DFT results

tetragonal WCoAl5 (space group P4/mmm, No. 123)
functional: PET-OMat-S (machine-learned potential)
volume: 15.0 Å³ per atom

tetragonal Mg2TiAl (space group P4/mmm, No. 123)
functional: AM05
volume: 18.2 Å³ per atom

SrPdTe (space group F-43m)
functional: GGA-PBEsol
volume: 26.1 Å³ per atom

orthorhombic ordered Ga0.75Al0.25P0.25As0.75 (space group Pmm2, No. 25)
functional: r²SCAN
volume: 22.1 Å³ per atom

Nb2Ru (space group Fmmm)
functional: GGA-PBEsol
remark: doubtful: it relaxed to a cell whose proportions differ from the given one's by over 8%
volume: 16.2 Å³ per atom

monoclinic Sc6Sn2SiTe3 (space group C2/m, No. 12), external pressure of 1 GPa
functional: PET-OMAD-S (machine-learned potential)
volume: 23.5 Å³ per atom

monoclinic Na2CuAg3Cl6 (space group C2, No. 5)
functional: PET-OMat-S (machine-learned potential)
volume: 26.8 Å³ per atom

La3TlIn (space group Imm2)
functional: GGA-PBEsol
volume: 30.9 Å³ per atom

alpha-Bi2O3 (space group P21/c, No. 14), external pressure of 5 GPa
functional: r²SCAN
volume: 15.5 Å³ per atom
experimental value: Bi2O3 (P21/c) at ambient pressure: volume 16.51 Å³/atom (diffraction)

monoclinic CsNa2Au3Br6 (space group C2/m, No. 12)
functional: GGA-PBEsol
volume: 39.2 Å³ per atom

wurtzite GaP (space group P63mc), +1.5% biaxial strain in the (10-10) plane
functional: PET-OMat-S (machine-learned potential)
volume: 21.4 Å³ per atom
experimental value: unstrained GaP (F-43m): volume 20.24 Å³/atom (diffraction)

tetragonal ordered Mg0.5Cd0.5Se (space group I-42d, No. 122)
functional: BEEF-vdW
volume: 28.8 Å³ per atom

α-Li2O, +4.5% [001] uniaxial strain
functional: r²SCAN
volume: 8.3 Å³ per atom
experimental value: unstrained Li2O (Fm-3m): volume 8.18 Å³/atom (diffraction)

trigonal ordered In0.125Ga0.125Al0.75N (space group P3m1, No. 156)
functional: vdW-DF3-opt2
volume: 11.3 Å³ per atom

orthorhombic Cu2SiS3 (space group Imm2, No. 44)
functional: r²SCAN
volume: 17.4 Å³ per atom

orthorhombic Ti5Mo (space group Cmmm, No. 65)
functional: r2SCAN+rVV10
volume: 16.8 Å³ per atom

tetragonal HfAg2 (space group P4/nmm, No. 129), external pressure of 5 GPa
functional: GGA-PBEsol
volume: 17.7 Å³ per atom

trigonal ScKTe2 (space group P-3m1, No. 164)
functional: GGA-PBEsol
volume: 31.7 Å³ per atom

TiMoGe4 (space group Cmmm)
functional: SevenNet-0 (machine-learned potential)
volume: 15.9 Å³ per atom

tetragonal MoNi2Ru (space group P4/mmm, No. 123)
functional: r²SCAN
volume: 12.5 Å³ per atom

α-BeCl2
functional: rev-vdW-DF2
volume: 21.6 Å³ per atom
experimental value: volume 22.58 Å³/atom (diffraction)

tetragonal CuAg2In (space group I4/mmm, No. 139)
functional: optB86b-vdW
volume: 16.9 Å³ per atom

Mg2Ti2Zr (space group I4/mmm)
functional: PET-OMAD-S (machine-learned potential)
remark: doubtful: it relaxed to a cell whose proportions differ from the given one's by over 8%
volume: 19.7 Å³ per atom

hexagonal VSe (space group P-6m2, No. 187)
functional: r2SCAN+rVV10
volume: 15.3 Å³ per atom
experimental value: VSe (P63/mmc): volume 16.59 Å³/atom (diffraction)